HfVAl₂ (space group P4/mmm) / DFT-r2SCAN / formation energy: -0.27 eV/atom
Mn₂HgSeTe₂ (space group Cm) / DFT-HSE06 (remark: not the ground state) / formation energy: -0.64 eV/atom
RbTlI2O6 (space group Pm) / SevenNet-l3i5 (machine-learned potential) / formation energy: -0.79 eV/atom
Lu₂AuO₂ (space group I4/mmm) / MACE-MPA-0 (machine-learned potential) (remark: doubtful: it relaxed to a cell whose proportions differ from the given one's by over 8%) / formation energy: -2.77 eV/atom
CoPt₅ (space group P6̄2m) / DFT-PBEsol / formation energy: 0.03 eV/atom
V₆NiPt (space group Pm3̄) / DFT-PBEsol / formation energy: -0.31 eV/atom
SnSe (space group P6₃mc) / rVV10 / formation energy: -0.39 eV/atom [lab value: SnSe (Pnma): formation enthalpy = -91 kJ/mol (298 K, thermochemical tables)]
Mg2PtAg (space group Fm-3m) / r2SCAN+rVV10 / formation energy: -0.56 eV/atom
ZrV4Mo (space group F-43m) / DFT-HSE06 / formation energy: 0.01 eV/atom
K₂InI₅ (space group C2) / PET-MAD-S 1.6 (machine-learned potential) / formation energy: -1.31 eV/atom
LaYO4 (space group Cm) / OFR2 / formation energy: -3.08 eV/atom
Sr₄BiTeSBr (space group I4̄m2) / rev-vdW-DF2 / formation energy: -1.75 eV/atom
SnHfS₄ (space group R3m) / MACE-MPA-0 (machine-learned potential) (remark: doubtful: it includes the strain energy of another functional's geometry) / formation energy: -0.74 eV/atom
Ti₅Ru (space group P4/mmm) / revTPSS (remark: doubtful: it includes the strain energy of another functional's geometry) / formation energy: -0.22 eV/atom
In₃AuAs₄ (space group I4̄2m) / DFT-HSE06 / formation energy: -0.10 eV/atom
ZrTaB₄ (space group Immm) / MS2 (remark: doubtful: it includes the strain energy of another functional's geometry) / formation energy: -0.84 eV/atom
SnHfO₃ (space group R3̄c) / DFT-HSE06 (remark: doubtful: it includes the strain energy of another functional's geometry) / formation energy: -2.43 eV/atom
NaLiCoSnO₄ (space group P2/m) / SOGGA (remark: doubtful: it includes the strain energy of another functional's geometry) / formation energy: -1.47 eV/atom
Y₂Mn₄Sn₃Si (space group Amm2) / DFT-r2SCAN (remark: not the ground state) / formation energy: -0.40 eV/atom
ZrSn3O8 (space group I-42m) / DFT-r2SCAN / formation energy: -2.20 eV/atom
B4NP2As (space group Pm) / PET-MAD-S 1.6 (machine-learned potential) / formation energy: -0.21 eV/atom
Bi₂STeI₂ (space group P3m1) / PET-MAD-S 1.6+D3(BJ) (machine-learned potential) / formation energy: -0.58 eV/atom
Co4Ni4As3P (space group I4mm) / WC (remark: doubtful: it includes the strain energy of another functional's geometry) / formation energy: -0.34 eV/atom
In2GaAlS4 (space group I-4) / DFT (LDA) (remark: doubtful: it includes the strain energy of another functional's geometry) / formation energy: -0.65 eV/atom